DFT results

Calculations on TaNbCSn (P-3m1, no. 164) with DFT (PBEsol) (remark: without LO-TO splitting) yield a top zone-centre optical mode of 670 cm^-1.
Calculations on the calcium manganese phosphide CaMn2P2 (P-3m1, no. 164) with DFT (r2SCAN) (remark: without LO-TO splitting) yield a top zone-centre optical mode of 357 cm^-1.
With DFT (r2SCAN), we obtain for SnSiO4 (I-4, no. 82) (pressurized to 5 GPa) (remark: without LO-TO splitting) a top zone-centre optical mode of 948 cm^-1.
With r2SCAN+rVV10, we obtain for the barium bismuth oxide BaBi2O4 (R-3m, no. 166) (remark: without LO-TO splitting) a top zone-centre optical mode of 419 cm^-1.
With PET-OMat-S (machine-learned potential), we obtain for intermetallic Ti2WIn (P4/mmm, no. 123) (remark: without LO-TO splitting) a top zone-centre optical mode of 283 cm^-1.
With hybrid DFT (HSE06), we obtain for intermetallic ScZnGa5 (P4/mmm, no. 123) (remark: without LO-TO splitting) a top zone-centre optical mode of 233 cm^-1.
With DFT (PBEsol), we obtain for Hg2Be4S3Se3 (P3m1, no. 156) (remark: without LO-TO splitting) a top zone-centre optical mode of 637 cm^-1.
With r2SCAN+D3(BJ), we obtain for the zinc nitride ZnN6 (P21/c, no. 14) (remark: doubtful: the differences between the cells may be largely numerical noise or rounding; without LO-TO splitting) a top zone-centre optical mode of 2283 cm^-1.
Calculations on the aluminum molybdenum vanadium nitride Al2MoVN4 (P3m1, no. 156) with DFT (r2SCAN) (remark: without LO-TO splitting) yield a top zone-centre optical mode of 769 cm^-1.
Calculations on CoAlCu (I4mm) with DFT (PBEsol) (remark: without LO-TO splitting) yield a top zone-centre optical mode of 329 cm^-1.
Calculations on CuSbSe (Pnma, no. 62) with PET-OMAD-S (machine-learned potential) (remark: without LO-TO splitting) yield a top zone-centre optical mode of 214 cm^-1.
Calculations on intermetallic Nb2Pt (I4/mcm, no. 140) (pressurized to 12 GPa) with hybrid DFT (HSE06) (remark: without LO-TO splitting) yield a top zone-centre optical mode of 299 cm^-1.
With DFT-LDA, we obtain for Te2Se (P63mc) (at 3 GPa) (remark: without LO-TO splitting) a top zone-centre optical mode of 209 cm^-1.
With DFT (r2SCAN), we obtain for InAlPSb (R3m) (remark: without LO-TO splitting) a top zone-centre optical mode of 426 cm^-1.
Calculations on KNa4CuO2Se (P4/mmm) (-3% uniaxial strain along [001]) with N12 (remark: without LO-TO splitting) yield a top zone-centre optical mode of 689 cm^-1.
Calculations on intermetallic YZrAl (P4/nmm, no. 129) with DFT (PBEsol) (remark: without LO-TO splitting) yield a top zone-centre optical mode of 255 cm^-1.
Calculations on BaLuO6I (P312) (+3% biaxial strain in the (0001) plane, other dimensions held) with hybrid DFT (HSE06) (remark: without LO-TO splitting) yield a top zone-centre optical mode of 691 cm^-1.
With hybrid DFT (HSE06), we obtain for intermetallic TaPd2 (Cmcm, no. 63) (under biaxial strain of +1.6% in the (001) plane, other dimensions fixed) (remark: doubtful; without LO-TO splitting) a top zone-centre optical mode of 212 cm^-1.
With PET-OMat-S (machine-learned potential), we obtain for intermetallic YCuPb5 (P4/mmm, no. 123) (remark: without LO-TO splitting) a top zone-centre optical mode of 108 cm^-1.
Calculations on the magnesium indium aluminum oxide MgInAlO4 (Imma, no. 74) with DFT (PBEsol) (remark: without LO-TO splitting) yield a top zone-centre optical mode of 648 cm^-1.
Calculations on barium cuprate (P4/mmm, no. 123) with BLYP (remark: without LO-TO splitting) yield a top zone-centre optical mode of 366 cm^-1.
Calculations on intermetallic YPtAl (P-62m, no. 189) with PET-OMAD-S (machine-learned potential) (remark: without LO-TO splitting) yield a top zone-centre optical mode of 290 cm^-1.
With hybrid DFT (HSE06), we obtain for intermetallic Ti4IrAg (P4/mmm, no. 123) (remark: without LO-TO splitting) a top zone-centre optical mode of 369 cm^-1.
Experimentally, unstrained LaAlGe (body-centred tetragonal, I41md) has a highest zone-centre phonon of 353 cm⁻¹ (single crystal, 300 K, polarised Raman). With DFT (PBEsol), we obtain for lanthanum aluminum germanide (I41md, no. 109) (lattice fixed to that of LaNiGe) (remark: without LO-TO splitting) a top zone-centre optical mode of 425 cm^-1.
With DFT-LDA, we obtain for CdI2-type hafnium ditelluride (pressurized to 1.5 GPa) (remark: without LO-TO splitting) a top zone-centre optical mode of 191 cm^-1.
Calculations on Hg4ZnSe2Te3 (R3m) (-2% biaxial strain in the (11-20) plane) with DFT (r2SCAN) (remark: without LO-TO splitting) yield a top zone-centre optical mode of 185 cm^-1.
With DFT (PBEsol), we obtain for intermetallic Ti4TaCo3 (P4/mmm, no. 123) (+0.8% [110] uniaxial strain) (remark: without LO-TO splitting) a top zone-centre optical mode of 324 cm^-1.
With DFT (PBEsol), we obtain for YCuGe (P63mc) (remark: without LO-TO splitting) a top zone-centre optical mode of 233 cm^-1.
With PET-OMat-S (machine-learned potential), we obtain for half-Heusler MgPtSb (F-43m, no. 216) (-1% biaxial strain parallel to (110)) (remark: without LO-TO splitting) a top zone-centre optical mode of 235 cm^-1.
With PET-MAD-S 1.6 (machine-learned potential), we obtain for Ba2Ag2AsP (P-6m2) (remark: without LO-TO splitting) a top zone-centre optical mode of 190 cm^-1.
Calculations on InAl3AsSb3 (R3m, no. 160) with DFT (PBEsol) (remark: without LO-TO splitting) yield a top zone-centre optical mode of 346 cm^-1.
In experiments on TaP (I41md), the highest zone-centre phonon is 411 cm⁻¹ (single crystal, Raman at room temperature). With DFT (r2SCAN), we obtain for tantalum phosphide (I41md, no. 109) (remark: without LO-TO splitting) a top zone-centre optical mode of 412 cm^-1.